First-principles data

Calculations on ordered Hg0.5Zn0.5SnSb2 in I-4, #82 with GAM yield a shear modulus (VRH average) of 18.13 GPa, a Young's modulus (Voigt–Reuss–Hill average) of 45.44 GPa, an elastic constant C11 of 47.32 GPa, an elastic constant C12 of 22.02 GPa and an elastic constant C13 of 22.44 GPa.
With PBEsol, we obtain for N substituting for P (site 7 of 7) in In5Al3P7Sb in Pm (1 in 14) a substitutional energy of 0.98 eV.
With HSE06, we obtain for Sn substituting for Ga (site 3 of 3) in InGaP2 in P-4m2 (1 in 8) a theoretical largest spacing between adjacent energy levels near the Fermi level of 1.554 eV and a theoretical ε(lowest unoccupied) − ε(highest occupied) of 0.000 eV. When undoped InGaP2 (alloy, F-43m) is measured, the band gap is 1.9 eV (295 K).
Calculations on ordered Mg0.25Hg0.25Zn0.5S in R3m, #160 with HSEsol yield a theoretical min. direct gap of 1.889 eV and a mh* (harmonic average over directions) of 0.523 m₀.
With PET-OMat-S (machine-learned potential), we obtain for a Mg4ScZn5(110) slab in P4/mmm, #123 (9.2 Å thick film) (remark: doubtful: the cells may differ in a second way, such as a distortion that only some of them made, so their differences needn't come from the stated change) a surface energy per unit area of 0.72 J/m2.
Calculations on ordered SrMo0.5W0.5O4 in I-4m2, #119 with r2SCAN yield a me* of 1.35 m₀.
With PBEsol, we obtain for a CaY2Te3(010) slab in Immm, #71 (6.1 Å thick film) a workfunction of 3.20 eV.
With r2SCAN, we obtain for HfTi2Co2Li3 in Ama2, #40 a density of 5.601 g/cm^3, a cell parameter a of 5.880 angstrom, a lattice parameter b of 12.01 angstrom, a cell length c of 6.936 angstrom, a mean interatomic distance between hafnium and its 12 nearest neighbouring atoms of 2.818 angstrom and a mean interatomic distance between titanium and its 12 nearest neighbouring atoms of 2.805 angstrom.
With r2SCAN, we obtain for La2Zn3AlGe4 in C222, #21 an average DOS within approximately ±0.4 eV of the Fermi level of 0.358 states/eV per atom.
With r2SCAN, we obtain for an ordered Hf0.25Zr0.5Ti0.25N(11-20) slab in P3m1, #156 (6.2 Å thick film) a theoretical band gap of 0.00 eV.
With r2SCAN, we obtain for the (101) surface of CaAuBi2 in P4/nmm (12.6 Å film) a workfunction of 4.10 eV.
With BLYP, we obtain for the (110) surface of RhCo in I41/amd (10.2 Å film) a workfunction of 3.95 eV.
With PBEsol, we obtain for a film, in (10-10) orientation, of PrCd2 (thickness ~9 Å, Li replacing the outermost Cd atoms) a net spin moment of 1.03 μ_B/atom.
Calculations on tau-manganese aluminum with WC yield an average DOS within approximately ±0.4 eV of the Fermi level of 0.596 states/eV per atom, a spin polarisation in the vicinity of the Fermi level of -38.29 % and a largest single-site spin moment (m_max) of 2.403 Bohr magnetons. When MnAl (τ, P4/mmm) is measured, the ordered moment is 1.94 μB (for Mn).
With PBEsol, we obtain for the (110) surface of SnPtGe in F-43m (8.8 Å film) a surface energy per unit area of 0.76 J/m2.
Calculations on Te2As2S in P-1, #2 with HSE06+D3(BJ) (remark: doubtful: it includes the strain energy of another functional's geometry) yield an E_f of -0.01 eV atom⁻¹.